Computed values

crystal	symmetry	case	theory	result	observed
NaO3Cl	P213	-	SevenNet-l3i5 (machine-learned potential)	volume 14.9 Å³/atom	volume 14.05 Å³/atom (diffraction)
osbornite (titanium mononitride)	-	-	DFT (PBEsol)	volume 9.3 Å³/atom	volume 9.49 Å³/atom (diffraction)
Co2RuSi	Fm-3m	on the lattice of Co2MnSi	DFT (PBE)	density of states within about 0.2 eV of the Fermi level 1.346 states/eV per atom; mean Fermi velocity 2.105 10⁵ m/s; spin polarisation near the Fermi level -55.51 %; largest spin moment on one atom 1.239 μB	-
Nb1 O8 Ti1 V2	C2/m	-	HSE03	largest spin moment on one atom 1.214 μB	-
Al2 Bi1 La1 O6	P4/mmm	-	DFT-LDA	calculated smallest direct gap 3.051 eV	-
δ-hafnium mononitride	-	-	LAK	volume 11.7 Å³/atom	volume 11.53 Å³/atom (diffraction)
Mn4InAlB4	Cmmm	no spin	AM05	density of states within about 0.4 eV of the Fermi level 0.712 states/eV per atom	-
RbLaRu2O6	P4/mmm	-	DFT (PBE)	formation energy -1.66 eV/atom	-